{"formula": "tetragonal YScMg4Zn2", "sg": "P-4m2", "xc": "r2SCAN", "volume per atom [A^3/atom]": 20.6}
{"formula": "orthorhombic NbFeAl", "sg": "Amm2", "xc": "r2SCAN", "volume per atom [A^3/atom]": 14.5}
{"formula": "tetragonal Ba4SnTe5", "sg": "I4/mmm", "xc": "r2SCAN+rVV10", "volume per atom [A^3/atom]": 41.1}
{"formula": "NaSr3IrO6", "sg": "R-3c", "xc": "r2SCAN", "volume per atom [A^3/atom]": 14.1, "experiment": "volume 14.08 Å³/atom (diffraction)"}
{"formula": "angelellite (Fe4O3(AsO4)2)", "xc": "r2SCAN+U", "volume per atom [A^3/atom]": 11.2, "experiment": "volume 11.08 Å³/atom (diffraction)"}
{"formula": "hexagonal Fe6Si2B", "sg": "P-62m", "xc": "r2SCAN", "volume per atom [A^3/atom]": 10.7}
{"formula": "tetragonal Sr2Pd4SnSi3", "sg": "P-4m2", "xc": "r2SCAN", "volume per atom [A^3/atom]": 19.6}
{"formula": "rhombohedral YSc2MgIn4", "sg": "R-3m", "xc": "r2SCAN", "volume per atom [A^3/atom]": 23.6}